DFT results

We ran PET-OMAD-S (machine-learned potential) on In2AlNP2 in I-4m2 and found that its volume is 20.1 Å³/atom.

When AuCu in Pmma is calculated with OFR2 (remark: doubtful: it includes the strain energy of another functional's geometry), the ΔHf is -0.04 eV/atom. In the lab, AuCu (P4/mmm) shows a formation enthalpy of -18 kJ/mol (at 320 K, by liquid tin solution calorimetry).

We ran HSE06 hybrid DFT on AlGaSe5 in I-4 (at 0.5 GPa) and found that its theoretical bandgap energy is 2.39 eV.

When NaLi2LaP2 in P-3m1 is calculated with MGGAC, the theoretical bandgap energy is 1.31 eV.

When Li2AuCu3 in P4/mmm is calculated with SCAN, the DOS near EF (about ±0.2 eV) is 0.285 states/eV per atom.

When Ni4Zn3Al in I4/mmm (on the lattice of Pt4Zn3Al) is calculated with HSE06 hybrid DFT, the theoretical bandgap energy is 0.00 eV.

We ran r2SCAN meta-GGA on ScZn2 in P6/mmm and found that its DOS near EF (about ±0.2 eV) is 0.600 states/eV per atom, its mean Fermi speed is 5.309 10⁵ m/s, its Drude ħω_p (rms average over x, y and z) is 5.674 eV, its ωp (basal plane) is 4.885 eV, its c-axis Drude plasma frequency is 6.990 eV and its orientation-averaged ρλ product is 9.918 10⁻¹⁶ Ω m².

When Hg4S2SeTe in Cm is calculated with GGA-PBEsol, the bulk modulus K is 48 GPa.

When SrS3 in P-421m is calculated with PET-OMat-S (machine-learned potential), the volume is 22.9 Å³/atom.

When Cd2GeSiAs4 in I-4 is calculated with r2SCAN+SOC, the ΔHf is -0.18 eV/atom.

When SnBi3 in Pmm2 is calculated with DFT-LDA, the DOS near EF (about ±0.2 eV) is 0.589 states/eV per atom.

When CdHgZn4S6 in P3m1 is calculated with HSE06 hybrid DFT, the minimum optical phonon frequency ω_min at the Γ point (imaginary modes negative) is 26.86 cm^-1.

When Ag2AlBSe4 in I-4 is calculated with r2SCAN meta-GGA, the volume is 21.8 Å³/atom.

When NbVAu2 in P4/mmm is calculated with PET-OMat-S (machine-learned potential), the ΔHf is -0.02 eV/atom.

When CaMgZnAl in F-43m (at 1.5 GPa) is calculated with OFR2, the volume is 20.0 Å³/atom.

When RbNaZrF6 in P312 is calculated with DFT-LDA, the ΔHf is -3.80 eV/atom.